Computed values

Q: What does PBE0@PBE give for ordered Mg0.6Zn0.4O [Immm]?
A: The calculated Eg^dir is 5.012 eV.

Task: estimate the optB88-vdW result for Cd5HgSTe5 [P1].
Answer: calculated Eg 0.19 eV

Q: What does GGA-PBE give for a neutral tungsten vacancy defect in 2H-WSe2 (24-atom supercell) (remark: doubtful: the moment doesn't fit the electron count, so bands are partly filled on this k-mesh)?
A: The calculated E_gap (HOMO-LUMO) is 0.000 eV.

Q: What does PET-MAD-S 1.6+D3(BJ) (machine-learned potential) give for In3Ga3Se4Te2 [Cm]?
A: The E_f is -0.59 eV/atom.

Task: estimate the optB88-vdW result for a sheet of 1T-HfSe2 [P-3m1] (2 layers).
Answer: ionization potential (IP) 5.85 eV

Task: estimate the GGA-PBE result for the (010) surface of Ta3Nb2C5 [Immm] (6.7 Å film).
Answer: WF 3.66 eV

Task: estimate the GGA-PBEsol result for the (11-20) surface of Ga2Al3As4Sb [R3m] (6.1 Å film).
Answer: electron affinity 5.02 eV

Task: estimate the GGA-PBEsol result for the (100) surface of HgMg4Te5 [I-4] (15.3 Å film).
Answer: surface energy 0.56 J/m^2

Task: estimate the PET-MAD-S 1.6 (machine-learned potential) result for a bismuth-for-selenium substitution in WMoSeTe3 [P3m1] (1/4 substitution) (remark: doubtful: it includes the strain energy of another functional's geometry).
Answer: substitution energy 1.65 eV

Task: estimate the EAM (force field) result for FeCo4 [C2/m].
Answer: bulk elastic modulus 166 GPa

Task: estimate the PBE+D3 result for the (11-20) face of NaGeN [P63mc] (film thickness 9.3 Å) (remark: doubtful: it includes the strain energy of another functional's geometry).
Answer: surface energy 0.99 J/m^2

Q: What does r²SCAN give for a lithium-for-gallium substitution in ordered Ga0.4Al0.6 [C2/m] (1/16 substitution) (remark: doubtful)?
A: The density of states within about 0.4 eV of the Fermi energy is 0.345 states/eV per atom.

Task: estimate the WC result for the (11-20) surface of Hg5SSe4 [R3m] (6.5 Å film).
Answer: electron affinity 4.62 eV

Q: What does GGA-PBEsol give for Cu2Al3 [P-3m1]?
A: The unit-cell edge length a is 4.101 angstrom, the length of lattice vector c is 4.989 angstrom, the calculated density is 4.754 g/cm3, the average nearest-neighbor distance ⟨dNN⟩ is 2.458 angstrom and the minimum distance between any two atoms is 2.448 angstrom.
When it is measured, a = 4.106, c = 5.094 Å (τ3).

Q: What does HSE06 give for ordered Sc0.5Ga0.5N [Pmmn]?
A: The calculated Eg^dir is 2.745 eV.

Task: estimate the PBEsol+D3(BJ) result for the (110) face of HP3-SiS2 (film thickness 14.0 Å).
Answer: ionization potential (IP) 6.77 eV

Task: estimate the r²SCAN result for Ta [Im-3m].
Answer: V/N 18.2 Å^3/atom
Experimentally, it has a volume of 18.06 Å³/atom (diffraction).

Task: estimate the MACE-MPA-0 (machine-learned potential) result for RuSe2 [Pa-3].
Answer: E_f -0.43 eV/atom
As measured, it has a formation enthalpy of -161.5 kJ/mol (pyrite type, 298 K).

Q: What does HSE06@PBE give for ZnCdSeTe [Cm]?
A: The calculated Eg is 0.97 eV.

Q: What does GGA-PBE give for HfSi2GeO8 [P-1]?
A: The hole effective mass mh* harmonically averaged over directions is 1.600 m₀.

Q: What does GGA-PBE give for the (010) face of costibite CoSbS (film thickness 9.6 Å)?
A: The WF is 4.24 eV.

Q: What does MACE-MPA-0 (machine-learned potential) give for LiBiO3 [R-3c]?
A: The V/N is 12.5 Å^3/atom.

Task: estimate the GGA-PBE result for a nitrogen-for-oxygen substitution (site 6 of 6) in ordered W0.75Mo0.25O3 [P4] (1/24 substitution).
Answer: net magnetic moment of the simulation cell (spin only) 1 Bohr magnetons and maximum local spin moment 0.417 Bohr magnetons

Q: What does PBE+D3(BJ) give for a 2D sheet of 3R-NbS2 (1L nanosheet)?
A: The WF is 6.06 eV.